First-principles data

Q: What does DFT (r2SCAN) give for a tetragonal Al₂BaGe₂(1 0 3) slab [I4/mmm]?
A: The work function is 3.62 eV.

Task: estimate the DFT-PBEsol result for a monoclinic NiNb₃Si₃(0 0 1) slab [C2/m] (without spin polarization).
Answer: work function 4.37 eV

Task: estimate the DFT (r2SCAN) result for a cubic GaZnAu(1 1 0) slab [F-43m].
Answer: work function 4.43 eV

Task: estimate the DFT (r2SCAN) result for an orthorhombic ZnNi₆W(0 2 1) slab [Cmmm].
Answer: work function 4.81 eV

Task: estimate the DFT (r2SCAN) result for a marcasite-type copper diselenide(0 1 0) slab.
Answer: work function 5.19 eV

Q: What does DFT (r2SCAN) give for a tetragonal Zn₅Cu₂Ru(1 1 4) slab [I4/mmm]?
A: The work function is 4.73 eV.

Q: What does r2SCAN+rVV10 give for an orthorhombic IrNiMg(2 1 1) slab [Imma]?
A: The work function is 4.38 eV.

Task: estimate the DFT (r2SCAN) result for a rhombohedral Co₇Mn₂Er₃(10-11) slab [R-3m].
Answer: work function 3.05 eV

Q: What does DFT (r2SCAN) give for the (1 3 3) surface plane of orthorhombic Ta₂Si (ditantalum silicide) [Fddd]?
A: The work function is 4.26 eV.

Task: estimate the r2SCAN+rVV10 result for the (01-15) surface of Y4As3 [R-3m].
Answer: work function 3.27 eV

Q: What does DFT (r2SCAN) give for an orthorhombic AlZnAg₂(1 0 0) slab [Pmm2]?
A: The work function is 4.24 eV.

Task: estimate the DFT (r2SCAN) result for a monoclinic Sb₅Se₅S₂(1 0 1) slab [C2/m].
Answer: work function 4.65 eV

In the lab, Sc (P63/mmc) shows a work function of 3.5 eV.
Q: What does DFT (r2SCAN) give for a hcp scandium(20-21) slab [P6₃/mmc]?
A: The work function is 3.46 eV.

Task: estimate the DFT (r2SCAN) result for a monoclinic Hf₃Sc₂N₅(1 0 1) slab [C2/m].
Answer: work function 1.83 eV

Task: estimate the DFT (r2SCAN) result for a tetragonal Rh₂SrP₂(1 0 5) slab [I4/mmm].
Answer: work function 3.23 eV

Task: estimate the r2SCAN+rVV10 result for a cubic TlCe₃O(2 1 0) slab [Pm-3m].
Answer: work function 3.00 eV